Formula, Symmetry, System, Method, Remark, V/N [Å³/atom], experimental value
V6MoRh, Cmmm, -, r²SCAN+SOC, -, 13, -
tetragonal CaZn₂GeSi, "I-4m2, No. 119", -, HSE06, -, 19, -
tetragonal francium zinc fluoride (Fr₂ZnF₅), "P4/mmm, No. 123", [110] axis strained uniaxially by -2%, r²SCAN+SOC, -, 22, -
ZrGeO4, I41/a, -, PBEsol, -, 10, volume = 10.41 Å³/atom (diffraction)
HgTe, F-43m, +1% biaxial strain in the (110) plane, PET-OMat-S (machine-learned potential), -, 38, unstrained HgTe (F-43m): volume = 34.01 Å³/atom (diffraction)
monoclinic lutetium scandium indium sulfide (LuScIn₄S₈), "C2/m, No. 12", biaxially strained by -2% in the (010) plane, PBEsol, -, 23, -
orthorhombic SrPb₄SeS₄, "Imm2, No. 44", -, r2SCAN, -, 27, -
trigonal ZrSn₂S₂Se₄, "P3m1, No. 156", [0001] axis strained uniaxially by -1.2%, LDA, -, 23, -
monoclinic Au₂CaSnSe₂Te₂, "C2, No. 5", -, rev-vdW-DF2, doubtful: it relaxed to a cell whose proportions differ from the given one's by over 8%, 30, -
aluminum antimonide (AlSb), -, -, WC, -, 30, volume = 28.86 Å³/atom (diffraction)
Zn5Ge, C2/m, -, PBEsol, -, 15, -
tetragonal ordered MgS₀.₅Se₀.₅, "I4₁/amd, No. 141", external pressure of 2 GPa, HSE06, -, 18, -
TiCl3, R-3, at 3 GPa, HSE06+D3(BJ), -, 21, TiCl3 (R-3) at ambient pressure: volume = 24.04 Å³/atom (diffraction)
β-Ga₂Se₃, -, -, r2SCAN, -, 25, volume = 24.56 Å³/atom (diffraction)
monoclinic barium lanthanum zirconium oxide (Ba₂LaZrO₆), "C2/m, No. 12", external pressure of 8 GPa, SCAN+rVV10, -, 16, -
monoclinic Sn₂CuO₂Cl₂, "C2/m, No. 12", -, r²SCAN+rVV10, -, 19, -
Ba4Zn2Sb3P, Cm, -, PBEsol, -, 33, -
cubic calcium fluoride (CaF₂), "Fm-3m, No. 225", -, TM, -, 13, "volume = 13.59 Å³/atom (298 K, diffraction)"
monoclinic lithium tantalum oxide (Li₃TaO₄), "C2/m, No. 12", -, r2SCAN, -, 9, "Li3TaO4 (C2/c): volume = 9.43 Å³/atom (293 K, diffraction)"
Si2SnGe, Cc, -, HSEsol, -, 23, -
tetragonal platinum selenide (PtSe), "P4₂/mmc, No. 131", -, r2SCAN, -, 22, -
monoclinic lanthanum tantalum niobium selenide (La₂TaNbSe₈), "C2, No. 5", -, r2SCAN, -, 27, -
CrVO4-type InPO₄, "Cmcm, No. 63", -, LDA, -, 12, volume = 11.75 Å³/atom (diffraction)
tetragonal Y₄Co₄SiGe₃, "I4mm, No. 107", -, PBEsol, -, 17, -
trigonal ordered MgSe₀.₅Te₀.₅, "P3m1, No. 156", biaxially strained by -1% in the (0001) plane, LDA, -, 28, -
cubic C, "Fd-3m, No. 227", biaxially strained by -3% in the (110) plane, GFN1-xTB (tight binding), -, 5, unstrained C (Fd-3m): volume = 5.67 Å³/atom (diffraction)
In3GaTeS3, Pm, -, r2SCAN, -, 26, -
rhombohedral molybdenum tungsten boride (Mo₂WB₆), "R-3m, No. 166", -, rMS-RPBEl, -, 9, -
Mg4BeCdTe6, Cm, -, PBEsol, -, 31, -
orthorhombic strontium copper oxide (Sr₂CuO₃), "Immm, No. 71", biaxially strained by -1% in the (010) plane, rMS-RPBEl, -, 15, unstrained Sr2CuO3 (Immm): volume = 14.54 Å³/atom (diffraction)
monoclinic Li₂HgGeS₂Se₂, "C2, No. 5", -, r2SCAN, -, 23, -
hexagonal molybdenum vanadium selenide (MoVSe₄), "P-6m2, No. 187", -, rVV10, -, 21, -